DFT results

DFT-r2SCAN run on CoGa₃(BO₃)₄ (R3̄) finished: volume = 8 Å³ per atom
r2SCANh run on Mg₂₃SnMo₈N₃₂ (Cm) finished: volume = 13 Å³ per atom
DFT-r2SCAN run on Ir₄Cu₄Be₈H (Pmm2), non-spin-polarized finished: volume = 10 Å³ per atom
DFT-r2SCAN run on K₃SrCaY₃Mn₄O₁₆ (P1̄) finished: volume = 12 Å³ per atom
DFT-r2SCAN run on LiAg₃Mg₄Zn₄Al₄O₁₆ (P1) finished: volume = 12 Å³ per atom
DFT-r2SCAN run on Sr₁₀Mg₉Si₁₀ (P4̄) finished: volume = 27 Å³ per atom
r2SCAN+U run on MoTeO₆ (Pc) finished: volume = 12 Å³ per atom
DFT-PBEsol run on Zr₇VFeNi₇As₈ (Pm) finished: volume = 15 Å³ per atom
DFT-r2SCAN run on Cs3KLi2(PO4)2 (P21/m) finished: volume = 17 Å³ per atom
r2SCAN+U+rVV10 run on CuReO₄ (P2/c) finished: volume = 11 Å³ per atom
DFT-r2SCAN run on Hf6N7 (P-3m1) finished: volume = 12 Å³ per atom
r2SCANh run on Ag₂S (Cmcm) finished: volume = 21 Å³ per atom; vs experiment: Ag2S (P21/c): volume = 18.93 Å³/atom (diffraction)
DFT-r2SCAN run on CaBiO(CO3)F (Pcca) finished: volume = 12 Å³ per atom; vs experiment: volume = 12.21 Å³/atom (diffraction)
HSEsol run on SnMoO4F2 (P-1) finished: volume = 14 Å³ per atom
r2SCAN+rVV10 run on ordered Zr₀.₅Ti₀.₅O₂ (I4̄m2) finished: volume = 13 Å³ per atom
DFT-r2SCAN run on Cu2AlO4 (Fd-3m) finished: volume = 10 Å³ per atom
DFT-HSE06 run on SrO (P6₃/mmc) finished: volume = 20 Å³ per atom; vs experiment: SrO (Fm-3m): volume = 17.19 Å³/atom (298 K, diffraction)
r2SCAN+rVV10 run on GdAgHg₇Cd₃Te₄Se₈ (P1) finished: volume = 31 Å³ per atom
DFT-HSE06 run on KCuHfS₃ (Cmcm) finished: volume = 22 Å³ per atom
DFT-HSE06 run on BiIn₇Ga₁₆N₂₄ (Pm) finished: volume = 13 Å³ per atom
DFT-HSE06 run on orthorhombic BeSiN₂ finished: volume = 8 Å³ per atom; vs experiment: volume = 8.36 Å³/atom (diffraction)
DFT-r2SCAN run on Sc₂CoNi₂Si (C2/m) finished: volume = 14 Å³ per atom
DFT-r2SCAN run on CeMgZr₃N₆ (P2₁/m) finished: volume = 13 Å³ per atom
DFT-r2SCAN run on L12 Fe₃Ga finished: volume = 12 Å³ per atom; vs experiment: volume = 12.45 Å³/atom (diffraction)
DFT-r2SCAN run on Ca₅Lu₂O₈ (Immm) finished: volume = 14 Å³ per atom
DFT-r2SCAN run on Hf₂Ti₄N₅ (C2/m) finished: volume = 11 Å³ per atom
DFT-r2SCAN run on Nb₆O (P4₂/mnm) finished: volume = 17 Å³ per atom
DFT-r2SCAN run on RbNi₉CuZn₈Te₂ (I4̄m2) finished: volume = 15 Å³ per atom
DFT-r2SCAN run on La₂Pd₃Ga₇ (P6̄m2) finished: volume = 19 Å³ per atom
DFT-r2SCAN run on namansilite (NaMnSi₂O₆) finished: volume = 11 Å³ per atom; vs experiment: volume = 10.60 Å³/atom (diffraction)
DFT-r2SCAN run on LaTaNi₂Si₂ (P6̄m2) finished: volume = 17 Å³ per atom
r2SCAN+rVV10 run on Ag2ZrCl6 (P42/mnm) finished: volume = 25 Å³ per atom